Computed values

When AuAlO2 in P4/mmm, tetragonal is calculated with PBE+D3(BJ), the formation energy is -1.10 eV/atom.
When Cd4Se3Te in Cm (+3.38% shear strain between [010] and [100]) is calculated with HSE06@PBE, the calculated band gap is 1.03 eV.
We ran r2SCAN on nickel tungstate in P2/c, monoclinic ((001)-plane biaxial strain: -0.75%) and found that its net magnetic moment is 0.33 μB/atom.
We ran AM05 on ZrMo3Fe3Sn6 in Cmm2, orthorhombic (in the unit cell of ZrMo3Fe3Ge6) and found that its calculated band gap is 0.00 eV.
We ran PBEsol on PbNb2O6 in R3 and found that its hole mass (harmonic mean over directions) is 2.236 m_e.
We ran LDA on HfTi2VN4 in P2/m, monoclinic (remark: doubtful: it includes the strain energy of another functional's geometry) and found that its formation energy is -1.93 eV/atom.
When hafnium oxide in P42/nmc, tetragonal is calculated with BLYP (remark: without LO-TO splitting), the highest zone-center phonon frequency is 645 cm-1. In the lab, HfO2 (monoclinic, P21/c) shows a highest zone-centre phonon of 774 cm⁻¹ (highest Raman-active mode, Raman spectroscopy).
When Co2NiSi6 in I4/mmm, tetragonal (uniaxial strain ε = +1% along [110]) is calculated with WC, the density of states within about 0.2 eV of the Fermi level is 0.255 states/eV per atom.
When TiMo in Cmmm, orthorhombic ((001)-plane biaxial strain: +0.5%) is calculated with PBEsol, the density of states within about 0.2 eV of the Fermi level is 1.187 states/eV per atom and the mean Fermi velocity is 4.456 10⁵ m/s.
When Cs2NaCrF6 in Fm-3m, cubic is calculated with PBE+U, the volume is 17.4 Å³/atom. When Cs2NaCrF6 (R-3m) is measured, the volume is 17.06 Å³/atom (diffraction).
We ran EAM (force field) on 4H-gold (uniaxial strain ε = +1.5% along [0001]) and found that its volume is 17.0 Å³/atom. When unstrained Au (Fm-3m) is measured, the volume is 16.88 Å³/atom (293 K, diffraction).
We ran r²SCAN+D3(BJ) on NbW3Se8 in Pmm2, orthorhombic (uniaxial strain ε = -1% along [100]) and found that its volume is 20.7 Å³/atom.